Computed values

Q: What does B3LYP give for α-Sb2O3?
A: The lattice constant a is 11.935 Å.
Experiment gives it a = 11.16 Å (D6_1 (cubic), diffraction).

Q: What does DFT (PBEsol) give for Ga2Sn2S5 (space group Pna21)?
A: The volume is 22.9 Å³/atom.
As measured, it has a volume of 23.33 Å³/atom (diffraction).

Task: estimate the RPBE result for PbVO2(SeO3)F (space group Pbca) (remark: it relaxed far from the starting structure).
Answer: formation energy -1.60 eV/atom

Task: estimate the r2SCAN-L result for TiCl4 (space group P2_1/c).
Answer: lattice constant a 9.770 Å, lattice constant b 6.539 Å, lattice constant c 9.796 Å and cell angle β 101.99 degrees

Q: What does BLYP give for defect chalcopyrite CdGa2S4 (space group I-4)?
A: The lattice constant a is 5.766 Å and the lattice constant c is 10.602 Å.
In experiments on it, a = 5.577, c = 10.08 Å (defect chalcopyrite, 298 K).

Q: What does G0W0 and the Wannier-Mott model, for the lowest exciton, which may be dark or indirect give for InAs (structure from r2SCAN with the rVV10 vdW correction) (remark: with the binding by the Wannier–Mott model)?
A: The calculated optical gap is 0.34 eV.
When it is measured, the band gap is 0.35 eV (zincblende, 298 K, direct).

Q: What does DD-RSH-CAM give for 2-MnP4 (space group P-1) (on the r2SCAN structure)?
A: The calculated band gap is 1.55 eV.
Experimentally, MnP4 (monoclinic 8-layer (8L), C2/c) has a band gap of 0.28 eV (single crystal, thermal gap, twice the resistivity activation energy, resistivity vs temperature).

Q: What does r2SCAN0 give for Li2Mo2O5(SeO3)2 (space group Pmn2_1)?
A: The volume is 12.8 Å³/atom.

Q: What does r2SCAN meta-GGA give for L12 ScRh3?
A: The cohesive energy is 5.72 eV per atom.

Q: What does LAK give for β-FeSe (space group P4/nmm) (remark: in its own antiferromagnetic order)?
A: The magnetic moment is 0.00 μB/atom.

Q: What does r2SCAN0 give for SrGa2O4 (space group P2_1/c)?
A: The calculated band gap is 6.13 eV.
As measured, SrGa2O4 (phase not stated) has an optical gap of 4.7 eV (optical absorption).

Task: estimate the G0W0 and the Bethe-Salpeter equation, for the lowest exciton, which may be dark or indirect result for Nd3Ga3Ge2O10S3 (space group P-62c) (with r2SCAN cell and atomic positions) (remark: 4f levels left out).
Answer: calculated optical gap 5.01 eV

Q: What does LAK give for In4Te3 (space group Pnnm) (remark: it relaxed far from the starting structure)?
A: The formation energy is -0.46 eV/atom.
Experiment gives it a formation enthalpy of -235.5 kJ/mol, or -0.3487 eV/atom (powder, 298.15 K, bomb calorimetry of the reaction with Te to InTe).

Q: What does B3LYP give for NaBa2Cu3S5 (space group C2/m) (with r2SCAN cell and atomic positions)?
A: The calculated band gap is 1.92 eV.

Task: estimate the HSE06 hybrid DFT result for Tl4Ta2S11 (space group P-1).
Answer: volume 28.2 Å³/atom
In the lab, it shows a volume of 25.74 Å³/atom (diffraction).

Task: estimate the vdW-DF3-opt2 result for hcp Mg.
Answer: isotropic shear modulus 17.3 GPa, isotropic Young's modulus 44.7 GPa, isotropic Poisson's ratio 0.290, elastic constant C11 60.4 GPa, elastic constant C12 27.5 GPa and elastic constant C13 20.9 GPa
When it is measured, the shear modulus is 17 GPa (298 K, annealed), the Young's modulus is 44.3 GPa (hcp, polycrystal), the Poisson's ratio is 0.29 (polycrystal, 295 K), the C11 is 58.5 GPa (hcp, single crystal, 298 K), the C12 is 25.6 GPa (single crystal, 298 K, adiabatic, ultrasonic pulse) and the C13 is 21.7 GPa.

Task: estimate the RPBE result for BaMn2P2 (space group I4/mmm).
Answer: lattice constant a 4.021 Å and lattice constant c 13.063 Å
When it is measured, a = 4.037, c = 13.061 Å.

Q: What does r2SCAN+rVV10 give for Ce7Ni3 (space group P6_3mc) (remark: it relaxed far from the starting structure)?
A: The cohesive energy is 4.61 eV per atom.

Q: What does mTASK give for Cd12Ge17B8O58 (space group P-4) (with r2SCAN cell and atomic positions)?
A: The calculated band gap is 3.84 eV.
Experimentally, Cd12Ge17B8O58 (phase not stated) has a band gap of 4.27 eV (powder).

Task: estimate the PBE+D3 result for CrBr3 (space group R-3) (remark: D3 may have made this false).
Answer: volume 26.1 Å³/atom
Experimentally, it has a volume of 25.74 Å³/atom (diffraction).

Task: estimate the r2SCANh result for CoPS3 (space group C2/m).
Answer: volume 20.1 Å³/atom

Task: estimate the PBE0 result for PbTaSe2 (space group P-6m2).
Answer: lattice constant a 3.447 Å and lattice constant c 9.410 Å
When it is measured, a = 3.44, c = 9.35 Å (diffraction).

Task: estimate the revPBE result for orthorhombic LiGaS2.
Answer: volume 21.3 Å³/atom
In the lab, LiGaS2 (Pna21) shows a volume of 20.01 Å³/atom (diffraction).

Task: estimate the vdW-DF-cx result for pyrochlore KOs2O6.
Answer: volume 14.4 Å³/atom
In the lab, it shows a volume of 14.25 Å³/atom (diffraction).

Q: What does HSEsol give for layered LiVO2 (space group R-3m)?
A: The formation energy is -2.63 eV/atom.

Q: What does HISS give for alpha-CuSCN (with r2SCAN cell and atomic positions)?
A: The calculated least direct gap is 4.27 eV.
As measured, CuSCN (rhombohedral beta-CuSCN, R3m) has a smallest direct gap of 3.84 eV (film, UV-vis absorption).

Task: estimate the B3LYP result for LiCrGe2O6 (space group P2_1/c).
Answer: calculated least direct gap 4.79 eV

Task: estimate the LAK, Reuss's bound, as under hydrostatic pressure result for α-Bi2Se3.
Answer: bulk modulus 24 GPa
When it is measured, the bulk modulus is 53 GPa (rhombohedral tetradymite, 300 K, high-pressure powder XRD).

Task: estimate the r2SCAN+D4 result for LiSrBO3 (space group P2_1/c).
Answer: volume 11.5 Å³/atom
In experiments on it, the volume is 11.64 Å³/atom (diffraction).

Q: What does revPBE+D3 give for La5Ge3 (space group P63/mcm)?
A: The lattice constant a is 8.928 Å and the lattice constant c is 6.727 Å.
When it is measured, a = 8.941, c = 6.878 Å.

Task: estimate the RPBE result for CrB-type NbB (space group Cmcm).
Answer: lattice constant a 3.319 Å, lattice constant b 8.797 Å and lattice constant c 3.186 Å
In experiments on it, a = 3.298, b = 8.724, c = 3.166 Å (diffraction, on the paper's own axes).

Task: estimate the AM05 result for skutterudite IrAs3.
Answer: isotropic shear modulus 91.0 GPa, isotropic Young's modulus 226 GPa, isotropic Poisson's ratio 0.239, elastic constant C11 277 GPa, elastic constant C12 77.5 GPa and elastic constant C13 77.5 GPa